{"compound": "InIr3", "space_group": "#221", "system": "at the lattice parameters of Pt3In", "method": "HSE06", "mean density of states in a window of roughly ±0.2 eV centred on E_F [states/eV per atom]": 0.683}
{"compound": "Sn4Ag", "space_group": "#68", "method": "WC", "remark": "without LO-TO splitting", "highest optical phonon frequency at Γ [1/cm]": 152}
{"compound": "La2NiInC", "space_group": "P4/mmm", "method": "PBEsol", "mean density of states in a window of roughly ±0.2 eV centred on E_F [states/eV per atom]": 0.953, "G_Hill [GPa]": 32.66, "modulus of elasticity (Hill average) [GPa]": 86.87, "c11 [GPa]": 139.1, "c12 [GPa]": 39.06, "c13 [GPa]": 54.30}
{"compound": "Zr2ScN3", "space_group": "#164", "method": "PET-MAD-S 1.6 (machine-learned potential)", "G_Hill [GPa]": 148.6, "modulus of elasticity (Hill average) [GPa]": 360.6, "c11 [GPa]": 398.1, "c12 [GPa]": 107.1, "c13 [GPa]": 125.0, "c33 [GPa]": 379.4}
{"compound": "InMg3Ge8", "space_group": "#166", "method": "r2SCAN", "mass density [g/cm³]": 4.942, "average nearest-neighbor distance ⟨d_NN⟩ [angstrom]": 2.646, "lattice parameter a [angstrom]": 7.843, "length of lattice vector c [angstrom]": 14.55, "mean distance d_avg of the 8 nearest atoms from the In site [angstrom]": 2.979}
{"compound": "Na2RbOCl", "space_group": "#127", "method": "HSE06+BSE", "ground-state direct-exciton binding energy [eV]": 0.840}
{"compound": "PbInTe", "space_group": "#166", "method": "r2SCAN", "mean density of states in a window of roughly ±0.2 eV centred on E_F [states/eV per atom]": 0.163}
{"compound": "AuRbCsCl", "space_group": "#160", "method": "r2SCAN+D4", "orientationally averaged electronic relative permittivity ε_r,∞": 2.972, "mean long-wavelength refractive index": 1.724, "optical birefringence (extraordinary minus ordinary)": -0.047}
{"compound": "SiO2", "space_group": "#1", "method": "r2SCAN", "volume per atom [Å^3/atom]": 17.1, "measured": "volume = 14.74 Å³/atom (diffraction)"}
{"compound": "Cs3FrAt4", "space_group": "#229", "method": "PBEsol", "static relative permittivity": 8.1}
{"compound": "Al4N3P", "space_group": "#6", "method": "r2SCAN", "calculated minimum direct band gap [eV]": 1.025}
{"compound": "GaB3P3Sb", "space_group": "#8", "method": "r2SCAN+SOC", "volume per atom [Å^3/atom]": 15.2}
{"compound": "InBrI2", "space_group": "#2", "method": "r2SCAN+D3(BJ)+SOC", "ΔH_f [eV atom⁻¹]": -0.96}
{"compound": "InB3P3Sb", "space_group": "#156", "method": "r2SCAN", "remark": "without LO-TO splitting", "highest optical phonon frequency at Γ [1/cm]": 717}
{"compound": "SnAg2BeSe4", "space_group": "#82", "method": "optB86b-vdW", "calculated band gap [eV]": 0.48}
{"compound": "YLiTe2", "space_group": "#141", "method": "mBEEF", "ΔH_f [eV atom⁻¹]": -1.44}
{"compound": "Al2InAs2Sb", "space_group": "#6", "method": "HSE06", "calculated minimum direct band gap [eV]": 0.922}
{"compound": "Ni2BaAs2", "space_group": "#12", "method": "r2SCAN", "mass density [g/cm³]": 6.678, "average nearest-neighbor distance ⟨d_NN⟩ [angstrom]": 2.518, "lattice parameter a [angstrom]": 5.659, "lattice parameter b [angstrom]": 6.066, "length of lattice vector c [angstrom]": 6.434, "angle β between the conventional lattice vectors a and c [degrees]": 114.4}
{"compound": "GePb2Te3", "space_group": "#164", "system": "at 2 GPa", "method": "HSE06", "ΔV/V [%]": -3.972}
{"compound": "Sn2CsF5", "space_group": "#139", "method": "PBEsol", "min. optical phonon freq. at Γ (imag. as negative) [1/cm]": -120.8, "orientationally averaged electronic relative permittivity ε_r,∞": 3.702, "mean long-wavelength refractive index": 1.924, "optical birefringence (extraordinary minus ordinary)": -0.152}
{"compound": "MgCd3Te2S2", "space_group": "Fmm2", "method": "HSEsol", "calculated band gap [eV]": 1.66}
{"compound": "Mo6B3C", "space_group": "#38", "system": "ε_biax = -0.5% in the (001) plane", "method": "r2SCAN+D3(BJ)-ATM+SOC", "mean density of states in a window of roughly ±0.2 eV centred on E_F [states/eV per atom]": 0.468, "strain energy per atom [meV atom⁻¹]": 0.709, "mean biaxial stress (tension positive) [GPa]": -2.082}
{"compound": "Zn2Pt3NiLa4", "space_group": "#8", "method": "PBEsol", "K_0 [GPa]": 97}
{"compound": "Sr3In", "space_group": "P4/mmm", "method": "HSE06", "remark": "doubtful: it includes the strain energy of another functional's geometry", "ΔH_f [eV atom⁻¹]": -0.23}
{"compound": "Hg4S2SeTe", "space_group": "#160", "method": "r2SCAN", "min. optical phonon freq. at Γ (imag. as negative) [1/cm]": 14.60}
{"compound": "Al3InP4", "space_group": "#25", "method": "HSE06", "calculated band gap [eV]": 2.19}
{"compound": "Cu5V3", "space_group": "#38", "method": "r2SCAN+D3(BJ)", "remark": "doubtful", "mean density of states in a window of roughly ±0.2 eV centred on E_F [states/eV per atom]": 0.589, "spin polarisation in the vicinity of the Fermi level [%]": 2.46, "largest atomic spin magnetic moment [μ_B]": 2.076}
{"compound": "2H-WSe2", "space_group": "#194", "system": "sheared by +1.2% between the [11-20] and [1-100] axes", "method": "LDA", "calculated minimum direct band gap [eV]": 1.577, "measured": "unstrained WSe2 (2H, P63/mmc): smallest direct gap = 1.78 eV (single crystal, 117 K, A exciton series limit, n = 2 to 5, thickness above 200 nm, exciton absorption series)"}
{"compound": "CrV3Ta2", "space_group": "#166", "method": "MACE-MPA-0 (machine-learned potential)", "G_Hill [GPa]": 111.5, "modulus of elasticity (Hill average) [GPa]": 290.5, "c11 [GPa]": 383.7, "c12 [GPa]": 155.4, "c13 [GPa]": 183.9, "c33 [GPa]": 391.2}
{"compound": "AlCa2N4", "space_group": "#139", "method": "rMS-RPBEl", "mean density of states in a window of roughly ±0.2 eV centred on E_F [states/eV per atom]": 0.843}
{"compound": "6H-ZnS", "system": "at 4.5 GPa", "method": "HSE06", "volume per atom [Å^3/atom]": 18.9, "measured": "ZnS (10-layer polytype, P63mc) at ambient pressure: volume = 19.76 Å³/atom (diffraction)"}
{"compound": "BiRb2IO6", "space_group": "#225", "method": "MACE-MPA-0 (machine-learned potential)", "G_Hill [GPa]": 50.55, "modulus of elasticity (Hill average) [GPa]": 127.1, "c11 [GPa]": 164.9, "c12 [GPa]": 48.25, "c44 [GPa]": 45.94, "Hill-averaged Poisson ratio": 0.257}